DFT results

| formula | symmetry | method | average volume per atom [Å³/atom] | experiment |
|---|---|---|---|---|
| Ni6Sr3As4P2 | Immm | r2SCAN | 17.4 | - |
| ordered Hg0.75Zn0.25S | P-43m | r2SCAN+rVV10 | 23.9 | - |
| Ru48NiW15 | Fmm2 | r2SCAN | 14.0 | - |
| germanium disulfide | I-42d | r2SCAN | 24.3 | volume = 22.88 Å³/atom (diffraction) |
| Sn2CuPt | P-3m1 | r2SCAN | 19.5 | - |
| In11Sr3 | Immm | r2SCAN+rVV10 | 27.9 | volume = 28.10 Å³/atom (170 K, diffraction) |
| double perovskite TaDySr2O6 | - | HSE06 | 14.1 | - |
| Zn2GeSiN4 | P21 | r2SCAN | 10.8 | - |
| sulvanite NbCu3Te4 | - | r2SCANh | 26.6 | - |
| NiMgHo | P-62m | PBEsol | 19.0 | - |
| K2NiF4-type Ca2GeO4 | I4/mmm | r2SCAN | 11.6 | Ca2GeO4 (Pnma): volume = 14.46 Å³/atom (295 K, diffraction) |
| Y5SbTe4 | I4/mmm | r2SCAN | 29.5 | - |